## AuLi₂Sb (F4̄3m, #216), [111] axis strained uniaxially by +1.6%
revPBE results
density of states within about 0.2 eV of the Fermi energy: 0.075 states/eV per atom

## ZnMg₃O₄ (P4/mmm, #123), at p = 2.5 GPa
rigid-ion Morse (force field) results
remark: without LO-TO splitting
ω_max(Γ): 678 cm^-1

## SnSi₅Ge₅C (Pm, #6), [100] axis strained uniaxially by -1%
DFT (r2SCAN) results
average volume per atom: 20.2 Å3/atom

## SnVS₄, ultrathin sheet, in-plane εxx = εyy = -1%
DFT (r2SCAN) results
density of states within about 0.2 eV of the Fermi energy: 0.361 states/eV per atom
spin polarization near the Fermi level: 80.86 %
highest spin moment of any atom: 1.027 Bohr magnetons

## SnGeSi₂O₈ (P3, #143), at p = 4 GPa
MACE-MPA-0+D3(BJ) (machine-learned potential) results
average volume per atom: 16.7 Å3/atom

## ZrAs (Fm-3m)
DFT (PBEsol) results
density ρ: 6.976 g/cm3
mean nearest-neighbour distance: 2.704 Å
cell length a: 5.408 Å
smallest separation between any zirconium atom and another atom: 2.704 Å
observed: a = 5.434 Å (B1)

## Ni₂STe (R3m, #160)
DFT (LDA) results
average volume per atom: 16.2 Å3/atom

## tetragonal hafnium oxide, at p = 6 GPa
PET-OMat-S+D3(BJ) (machine-learned potential) results
remark: without LO-TO splitting
ω_max(Γ): 686 cm^-1
observed: HfO2 (P21/c) at ambient pressure: highest zone-centre phonon 773 cm⁻¹ (Raman scattering)